Simulation summary

Compound	Space group	System	lab value	Functional	Remark	Result
Ta₂TiW₃	P4/mmm, #123	-	-	PBEsol+DMFT	-	long-time d-shell moment in the paramagnet (maximum over sites) 0.130 μ_B; max. instantaneous d moment 1.593 μ_B; quasi-particle mass in units of the bare band mass 1.030
BaBr₄Cl₄Sr₃	I4mm, #107	-	-	DFT-PBEsol	-	bulk modulus 33 GPa
IrRhZnAl	F-43m	-	-	DFT-HSE06	-	bulk modulus 225 GPa
Cd2Mg2S3Te	R3m	-	-	DFT-r2SCAN	doubtful: two programs disagree under PBEsol	κL along the c axis at 300 K 1.845 W/m-K
B2 CoGa	Pm3̄m, #221	-	-	DFT-r2SCAN	without LO-TO splitting	top zone-centre optical mode 245 1/cm
MnZn3Se4	P-42m	-	-	r2SCAN+rVV10	-	net magnetic moment μ 0.00 μB per atom
ZnYGaSe2STe	P1	on the lattice of ZnInGaSe2STe	-	PET-MAD-S 1.6 (machine-learned potential)	-	softest optical mode frequency at q = 0 (negative if unstable) 51.96 1/cm
Mo3In	P4/mmm	-	-	SOGGA	-	softest optical mode frequency at q = 0 (negative if unstable) 125.8 1/cm
GaIn₆N₈Y	P3m1, #156	-	-	DFT-PBEsol	without LO-TO splitting	top zone-centre optical mode 643 1/cm
C₃Si₃Sn₂	Pm, #6	biaxial ε∥ = -0.5%, (100) plane	-	DFT-PBEsol	without LO-TO splitting	top zone-centre optical mode 1022 1/cm
BrH₆IS₂	R3m, #160	-	-	PET-OMAD-S+D3(BJ) (machine-learned potential)	-	bulk modulus 17 GPa
GaLuO₃	R32, #155	at the lattice parameters of ScGaO₃	-	DFT-PBEsol	-	calculated direct band gap 3.606 eV
Cd₃MgS₄	P4̄m2, #115	-	-	DFT-r2SCAN	-	V/N 24.7 Å^3/atom
AuLaMgSb₂	P3m1, #156	-	-	DFT-PBEsol	-	E_form -0.69 eV/atom
dimanganese arsenide	P4/nmm, #129	under uniaxial strain of +2% in the [100] direction	unstrained Mn2As (P4/nmm): volume = 14.86 Å³/atom (diffraction)	DFT-HSE06	-	V/N 18.0 Å^3/atom
GaMgPd₂Sr	I4̄m2, #119	-	-	rVV10	-	V/N 21.7 Å^3/atom
Au₂RhSc	P4/mmm, #123	-	-	PBEsol+SOC	-	density of states N(E) averaged over approximately EF ± 0.2 eV 0.172 states/eV per atom
SSnTe	I2₁2₁2₁, #24	under uniaxial strain of -2% in the [100] direction	-	DFT-HSE06	-	V/N 35.5 Å^3/atom
AgMgNaS₄Sn	I4̄, #82	-	-	r2SCAN+D3(BJ)	-	E_form -0.96 eV/atom
magnesium gallate	Cmcm, #63	-	-	DFT-r2SCAN	-	V/N 9.4 Å^3/atom
PtSi₂V₂	P4/mbm, #127	-	-	DFT-PBEsol	-	V/N 13.2 Å^3/atom
Cd₃MgS₂Te₂	Amm2, #38	-	-	HSE12	-	polycrystalline transverse sound velocity 1.851 km/s; Debye characteristic temperature from elastic data 200.7 K
Al₂Ga₂Y	I4/mmm, #139	-	-	N12	-	E_form -0.34 eV/atom
AlLu₂O₆Sc	C2/m, #12	at the lattice parameters of ScIn₂AlO₆	-	DFT-HSE06	-	calculated energy gap 5.67 eV
FePbF6	R-3	on the lattice of FeSnF6	-	MS-PBEl	-	net magnetic moment μ 0.51 μB per atom
Ba₃Cl₂IP₃Sr₃	Cm, #8	-3.6% biaxial (001) strain at constant perpendicular cell length	-	DFT-PBEsol	-	E_strain 22.60 meV atom⁻¹; avg. in-plane stress (+ = tension) -3.264 GPa
germylsodium	P2₁/m, #11	-	-	DFT-r2SCAN	-	E_form -0.09 eV/atom
Rb₂SnTe₄Zn	I4̄2m, #121	at the lattice parameters of Rb₂ZnGeTe₄	-	PET-OMAD-S (machine-learned potential)	-	softest optical mode frequency at q = 0 (negative if unstable) 37.56 1/cm
H₄La₄S₂SeTe	C2/m, #12	biaxial ε∥ = -1.5%, (010) plane	-	DSH+SOC	-	calculated energy gap 2.78 eV
Ag₂NbZr₃	P4/mmm, #123	-	-	DFT-PBEsol	-	ρ(300 K) 49.1 μΩ-cm
potassium lanthanum sulfide	P6₃/mmc, #194	-	KLaS2 (R-3m): band gap = 3.82 eV (doped, band edge in photoluminescence excitation)	DFT-HSE06	-	calculated energy gap 3.49 eV
PtTi₂W	P4/mmm, #123	-	-	EAM (force field)	-	bulk modulus 197 GPa